Computed values

DFT (PBEsol) predicts that CrNbCSi in R3m (at 3 GPa) has a lattice parameter a of 2.952 Å, a length of lattice vector c of 19.10 Å, a density ρ of 6.393 g/cm^3, a mean NN distance of 2.153 Å, a shortest Cr nearest-neighbour distance of 1.938 Å and a first-shell Cr bond distance (max.) of 1.938 Å.
DFT (PBE) predicts that hexagonal trilithium phosphide has a stiffness matrix element C33 of 104.8 GPa and a stiffness matrix element C44 of 25.08 GPa.
SevenNet-0 (machine-learned potential) predicts that CHfNNb in No. 123 (+0.5% biaxial strain in the (001) plane) has a volume of 11.7 Å^3/atom.
DFT (PBE) predicts that cubic perovskite strontium cobaltate in No. 221 (no spin) has a computed E_g of 0.00 eV.
PET-MAD-S 1.6 (machine-learned potential) predicts that Pb2STe in No. 6 has a volume of 33.1 Å^3/atom.
DFT (PBEsol) gives ScTaVZr in No. 25 a transverse sound velocity v_t of the polycrystalline aggregate of 2.181 km/s and an elastic Debye temperature θ_D of 276.1 K.
DFT (PBEsol) predicts that N6Nb4TiZr in No. 5 has a density of electronic states g(E) within roughly 0.4 eV on either side of the Fermi level of 0.403 states/eV per atom.
WC gives FePdCo2 in I4/mmm (-2.4% biaxial strain in the (001) plane) a net magnetization of 1.62 μ_B/atom.
MACE-MPA-0 (machine-learned potential) predicts that CsI2Li in No. 164 (remark: without LO-TO splitting) has a highest optical phonon frequency at Γ of 214 cm^-1.
DFT-LDA gives C4GeSi3Sn2 in No. 8 (+3% biaxial strain in the (001) plane) a density of electronic states g(E) within roughly 0.2 eV on either side of the Fermi level of 0.088 states/eV per atom.
DFT (PBE) gives hcp hafnium metal in No. 194 (+1.5% biaxial strain in the (10-10) plane, other dimensions held) a computed E_g of 0.00 eV. In experiments on unstrained Hf (P63/mmc), the band gap is 0 eV (a metal, no gap).
DFT (PBE) predicts that CoNiSi4 in R-3m (-1.6% uniaxial strain along [0001]) has an average strain perpendicular to the loading direction of 0.388 %.
RPBE gives Mo7Nb in No. 12 a wavenumber of the lowest-lying optical phonon at the Brillouin zone centre (negative if imaginary) of 140.5 cm^-1.
DFT (PBEsol) gives Ni2ScSi2 in No. 139 (on the lattice of LaNi2Si2) a density of electronic states g(E) within roughly 0.2 eV on either side of the Fermi level of 0.651 states/eV per atom, a free-carrier plasma energy averaged over all directions of 4.728 eV, an ω_p (basal plane) of 4.319 eV, a c-axis Drude plasma frequency of 5.455 eV, a bulk resistivity × MFP, directional mean of 11.05 10⁻¹⁶ Ω m² and a ρλ figure of merit for basal-plane transport of 12.63 10⁻¹⁶ Ω m².
WC predicts that AlH4Tl in No. 140 (remark: doubtful: it includes the strain energy of another functional's geometry) has a ΔH_f of 0.10 eV/atom.
SevenNet-l3i5 (machine-learned potential) gives CuAl2-type NiTa2 in No. 140 a ΔH_f of -0.25 eV/atom.
SevenNet-0 (machine-learned potential) predicts that Ru2PtNiSi4 in Pm has a bulk modulus B of 161 GPa.
MACE-MPA-0 (machine-learned potential) predicts that NbRu2Ti in No. 123 has a stiffness matrix element C44 of 57.51 GPa, a Voigt-Reuss-Hill Poisson ratio ν_VRH of 0.352, a polycrystalline longitudinal elastic wave velocity v_l of 5.840 km/s, a transverse sound velocity v_t of the polycrystalline aggregate of 2.789 km/s and an elastic Debye temperature θ_D of 376.4 K.
PBE+U gives Co3Cr4O6F6 in I-43m a highest spin moment of any atom of 3.110 μ_B.
DFT (PBE) predicts that a sheet of MoO6W (-1% biaxial strain in its plane) has a mean NN distance of 1.805 Å, a z_max − z_min of the atomic positions of 6.579 Å, a shortest Mo nearest-neighbour distance of 1.676 Å and a first-shell Mo bond distance (max.) of 1.676 Å.
DFT (PBEsol) predicts that hcp Pt in P63/mmc has a density of electronic states g(E) within roughly 0.2 eV on either side of the Fermi level of 1.842 states/eV per atom and a Fermi-surface average of v_F of 3.840 10⁵ m/s.
CHGNet 0.3.0+D3(BJ) (machine-learned potential) predicts that Hf2S6Zr in No. 164 has a volume of 22.2 Å^3/atom.
WC predicts that ZrNiAl in P-62m (on the lattice of YNiAl) has a computed E_g of 0.00 eV.
MACE-MPA-0 (machine-learned potential) predicts that LaLu2O6Sc in No. 156 has a wavenumber of the lowest-lying optical phonon at the Brillouin zone centre (negative if imaginary) of 59.41 cm^-1.